DFT results

trigonal NbTaVC<sub>3</sub> (space group #156) | SevenNet-l3i5 (machine-learned potential) | V/N 10.7 Å^3/atom
rhombohedral TiVCN (space group #160), -1% uniaxial strain along [1-100] | PBEsol | V/N 9.0 Å^3/atom
trigonal NbHfN<sub>2</sub> (space group #156) | MACE-MPA-0 (machine-learned potential) (remark: doubtful: it relaxed to a cell whose proportions differ from the given one's by over 8%) | V/N 13.7 Å^3/atom
rhombohedral Lu<sub>3</sub>GaO<sub>6</sub> (space group #146) | LDA | V/N 12.0 Å^3/atom
CdZnSSe (space group R3m), +1% biaxial strain in the (0001) plane | PBEsol | V/N 23.7 Å^3/atom
orthorhombic PdMoWSi<sub>3</sub> (space group #38) | MACE-MPA-0 (machine-learned potential) | V/N 14.0 Å^3/atom
rhombohedral HfSi<sub>2</sub>N<sub>4</sub> (space group #160), -2% biaxial strain in the (11-20) plane | MACE-MPA-0 (machine-learned potential) | V/N 10.2 Å^3/atom
rutile MgF<sub>2</sub> | PBEsol | V/N 10.9 Å^3/atom; vs experimental value: volume 10.73 Å³/atom (diffraction)
rhombohedral TlScSe<sub>2</sub> (space group #166), -3.6% uniaxial strain along [0001] | PET-OMat-S (machine-learned potential) | V/N 26.2 Å^3/atom
cubic GeTe | PBEsol+SOC | V/N 25.8 Å^3/atom; vs experimental value: volume 27.16 Å³/atom (diffraction)
Cu (space group Fm-3m) | LDA | V/N 10.9 Å^3/atom; vs experimental value: volume 11.81 Å³/atom (diffraction)
PbHfO3 (space group R3m) | LDA | V/N 13.8 Å^3/atom; vs experimental value: PbHfO3 (Pbam): volume 13.97 Å³/atom (diffraction)